DFT results

- AlLaO3 (space group P3m1, No. 156): HSE03 calculated E_g (direct) 3.910 eV [experiment: AlLaO3 (R-3c): band gap = 5.6 eV (single crystal, optical measurement)]
- Ti3Mo2Cu5 (space group P3m1): r²SCAN volume 14 Å³ per atom